{"compound": "orthorhombic SnHfO₄", "space_group": "Cmmm", "method": "MACE-MPA-0 (machine-learned potential)", "E_f [eV per atom]": -2.75}
{"compound": "rhombohedral Rh₃Sc₂Mg₂", "space_group": "R-3m", "method": "DFT-r2SCAN", "E_f [eV per atom]": -0.71}
{"compound": "cubic perovskite TaKO₃", "system": "relaxed from Pm-3m", "measured": "formation enthalpy = -1408 kJ/mol (perovskite, powder, calorimetry)", "method": "RPA@r2SCAN", "remark": "doubtful: it includes the strain energy of another functional's geometry", "E_f [eV per atom]": -2.88}
{"compound": "hexagonal Mo₃Ta₂N₅", "space_group": "P-6m2", "method": "r2SCAN+D3(BJ)-ATM", "E_f [eV per atom]": -0.78}